ZnLiSCl (space group R3m) (temperature: 300) was studied in Boltzmann equation in PET-MAD, on a structure that the potential relaxed and DFT didn't, where its direction-averaged lattice thermal conductivity at room temperature from the phonon BTE with a machine-learning interatomic potential equals 11.90 W/(m·K), its κ_L along the highest-κ_L direction (BTE, MLIP, 300 K) equals 14.21 W/(m·K), its Boltzmann-transport lattice thermal conductivity κ_l along the poorest-conducting direction at room temperature from a machine-learned force field equals 7.29 W/(m·K), its κ_ph anisotropy ratio (max/min, 300 K, MLFF + BTE) equals 1.95, its isotopically pure mean κ_L at room temperature (MLIP, BTE) equals 12.46 W/(m·K) and its average phonon broadening relative to mode frequency at room temperature from the BTE with a machine-learning force field equals 1.89 %.

GaInCuPSe₂ (space group Imm2) (temperature: 300) was studied in Boltzmann equation in PET-MAD, on a structure that the potential relaxed and DFT didn't, where its direction-averaged lattice thermal conductivity at room temperature from the phonon BTE with a machine-learning interatomic potential equals 7.84 W/(m·K), its κ_L along the highest-κ_L direction (BTE, MLIP, 300 K) equals 8.81 W/(m·K), its Boltzmann-transport lattice thermal conductivity κ_l along the poorest-conducting direction at room temperature from a machine-learned force field equals 5.92 W/(m·K), its κ_ph anisotropy ratio (max/min, 300 K, MLFF + BTE) equals 1.49, its isotopically pure mean κ_L at room temperature (MLIP, BTE) equals 7.93 W/(m·K) and its average phonon broadening relative to mode frequency at room temperature from the BTE with a machine-learning force field equals 2.04 %.

Within r²SCAN, Ta₂HfSb (space group Cmcm) (spin polarisation off) is found to have a heat of formation of -0.32 eV/atom.

When TaC (phase not stated) is measured, the mean surface energy is 1.29 J/m² (1373 K). The (10-11) surface of TaC (space group P63/mmc) was studied in GGA-PBEsol, where its surface energy per unit area equals 3.17 J m⁻².

NiBaO₂ (space group P4/nmm) was studied in r2SCAN+U, where its mass density equals 6.37 g/cc.

Bi₂CaO₄ (space group C2/m) was studied in HSE, where its computed minimum vertical gap between the valence and conduction bands equals 4.00 eV.

Within PBEsol against the same structure relaxed again, AlAsO4 (space group I41md) (compare: structure) is found to have a PBEsol energy relative to the lower-energy structure in its trial report of -28 meV atom⁻¹.

CdNb₆Si (space group F4₁32) was studied in r²SCAN, where its magnetic moment equals 0.00 μB per atom.

BiTl (space group P2₁/m) was studied in r2SCAN+rVV10, where its magnetic moment equals 0.00 μB per atom.

Mg₆Sr₃Si₅ (112̄0) (space group P6₃/m) was studied in r²SCAN, where its surface energy per unit area equals 0.81 J m⁻².

Within r²SCAN, Ba5Tl3 (space group P63/mcm) is found to have a heat of formation of -0.39 eV/atom.

Within Boltzmann equation in r2SCAN+rVV10, CuSbTeSe (space group Pnma) (temperature: 300) is found to have a direction-averaged lattice contribution to the thermal conductivity at room temperature from Boltzmann transport theory at the r2SCAN level of 1.79 W/(m·K), a lowest principal lattice thermal conductivity at room temperature from the phonon Boltzmann equation with r2SCAN force constants of 1.00 W/(m·K), a r2SCAN Boltzmann-transport lattice thermal conductivity anisotropy (highest/lowest direction) at room temperature of 2.40, an average phonon broadening relative to mode frequency at room temperature from the BTE with the r2SCAN functional of 3.84 % and an off-diagonal fraction κ_OD/κ_L at room temperature (BTE, r2SCAN) of 5.81 %.

CsLiZrS3 (space group Cmcm) was studied in HSEsol, where its magnetic moment equals 0.00 μB per atom.

Ga₃OCl₄ (space group P1̄) (element: O) was studied in the Bethe-Salpeter equation for an X-ray absorption spectrum (on r2SCAN's bands), where its O K-edge XANES first-peak cross section (BSE) equals 3.10 Mb.

Within r2SCAN, from the optical spectrum, Ba₁₇O₁₆ (space group I4/m) is found to have a conduction-electron plasma energy of 1.81 eV.

W₂Si₃As₃SeS₃ (112̄5) (space group P6̄) was studied in r2SCAN+D4 (remark: may be polar), where its surface energy per unit area equals 0.98 J m⁻².

SnInBiGeTe₆ (space group P3̄) (temperature: 300) was studied in Boltzmann equation in r2SCAN+rVV10, where its direction-averaged lattice contribution to the thermal conductivity at room temperature from Boltzmann transport theory at the r2SCAN level equals 1.43 W/(m·K), its lowest principal lattice thermal conductivity at room temperature from the phonon Boltzmann equation with r2SCAN force constants equals 0.61 W/(m·K), its r2SCAN Boltzmann-transport lattice thermal conductivity anisotropy (highest/lowest direction) at room temperature equals 3.00, its average phonon broadening relative to mode frequency at room temperature from the BTE with the r2SCAN functional equals 2.52 % and its off-diagonal fraction κ_OD/κ_L at room temperature (BTE, r2SCAN) equals 7.78 %.

Sn₃Ac₄ (space group I4̄3d) (spin polarisation off) was studied in r²SCAN, where its mass density equals 7.83 g/cc, its atomisation energy per atom equals 4.28 eV/atom and its electronic DOS g(E_F) equals 0.024 per eV per atom.

TcMo₂ (space group I4/mmm) was studied in r2SCAN+rVV10, where its average volume per atom equals 15.1 Å³/atom.

Within r²SCAN, BiPb₈ (space group I4/mmm) is found to have a computed energy band gap of 0.00 eV.

Measurements on Ti2O3 (R-3c) find a volume of 10.44 Å³/atom (diffraction). Th2S3-type dititanium trioxide was studied in r2SCAN+U, where its average volume per atom equals 9.4 Å³/atom.

Within r²SCAN, Cu₃Tb₃Sb₄ (space group I4̄3d) (remark: without LO-TO splitting) is found to have a top zone-centre optical mode of 205 cm^-1.

Within r²SCAN, TlAuTi (space group F4̄3m) is found to have a heat of formation of -0.10 eV/atom.

Ga₄MgTlO₈ (space group F4̄3m) was studied in r²SCAN, where its heat of formation equals -1.92 eV/atom.